## In3Ni (space group P4/nmm, no. 129), spin polarisation off
DFT (r2SCAN) results
atomic volume: 21.6 A^3/atom

## KNdTiO4 (space group P4/nmm)
r²SCAN+rVV10 results
atomic volume: 13.7 A^3/atom

## B4GdO12Ti3 (space group R32, no. 155)
DFT (r2SCAN) results
theoretical E_g: 0.58 eV

## Cu2Mg2SSe2 (space group R3m, no. 160)
HSEsol results
atomic volume: 17.4 A^3/atom

## Cs2HgPbTe4 (space group I-42m, no. 121)
r²SCAN+rVV10 results
bulk elastic modulus: 18 GPa

## Cs2S4SiZn (space group Imm2, no. 44)
hybrid DFT (HSE06) results
atomic volume: 31.9 A^3/atom

## O6V2W (space group P-31m, no. 162)
r²SCAN+rVV10 results
max. atomic moment: 1.38 Bohr magnetons
net magnetization: 0.52 T
absolute value of the spin polarization at E_F: 100 %
min(E_non-FM) − E_FM: 5.9 meV per magnetic atom
measured: O6V2W (P42/mnm): ordered moment 0.9 μB (for V, neutron powder diffraction)

## CaCr2O4 (space group P21/m, no. 11)
DFT (r2SCAN) results
max. atomic moment: 2.39 Bohr magnetons
net magnetization: 0.00 T
min(E_non-FM) − E_FM: -59 meV per magnetic atom
measured: CaCr2O4 (Pnma): ordered moment 2.88 μB (for Cr, 1.5 K, neutron powder diffraction)

## Ag3F7Ni2 (space group Amm2, no. 38), start: HSE06
spin-polarised G₀W₀@HSE06 results
HSE06+G0W0 offset of the lowest empty d level above the conduction band minimum: 2.79 eV

## Hg-1212 (Ba2CaCu2HgO6)
DFT (r2SCAN) results
enthalpy of formation: -1.89 eV atom⁻¹

## Ge2LiNa7O8 (space group P1, no. 1)
DFT (r2SCAN) results
atomic volume: 12.8 A^3/atom

## AlGeLi3O5 (space group Cm, no. 8)
r²SCAN+rVV10 results
net spin moment: 0.00 μB per atom

## FeO6Sr2Ti (space group R-3m, no. 166), element: Fe
PBEsol+U+V (U and V by linear response) results
largest magnetic moment on any atom calculated with PBEsol+U+V: 3.88 Bohr magnetons

## Li4O6OsSc (space group C2/m, no. 12)
DFT (r2SCAN) results
crystallographic density D_x: 5.42 g/cc
cohesive energy: 5.25 eV atom⁻¹

## BiCl2F (space group Pnma, no. 62)
r²SCAN+D4 results
atomic volume: 22.4 A^3/atom

## GdCu2In (space group Fm-3m)
DFT (r2SCAN) results
max. atomic moment: 7.08 Bohr magnetons
net magnetization: 0.00 T
absolute value of the spin polarization at E_F: 0.0 %
min(E_non-FM) − E_FM: -15 meV per magnetic atom

## Fr2MnO4Rb (space group P21/m, no. 11)
r²SCAN+U results
atomic volume: 23.3 A^3/atom

## CsO4SrTa (space group Cmcm, no. 63)
hybrid DFT (HSE06) results
atomic volume: 15.3 A^3/atom

## AuCl2 (space group P-1, no. 2)
r²SCAN+D4 results
atomic volume: 25.4 A^3/atom
measured: volume 25.38 Å³/atom (diffraction)

## NbO4Tl (space group P2/c, no. 13)
an optimally tuned hybrid with spin-orbit coupling results
theoretical E_g: 3.72 eV

## AlNiSi (space group F-43m, no. 216)
DFT (r2SCAN) results
theoretical E_g: 0.00 eV

## Eu2HfO4 (space group Cmce)
DFT (r2SCAN) results
atomic volume: 14.9 A^3/atom

## AgS3Ta (space group Pnma, no. 62)
DFT (r2SCAN) results
crystallographic density D_x: 5.45 g/cc
cohesive energy: 4.69 eV atom⁻¹
measured: AgS3Ta (phase not stated): density 6.82 g/cm³ (orthorhombic, layered)

## FeVW (space group I4mm, no. 107)
DFT (r2SCAN) results
theoretical E_g: 0.00 eV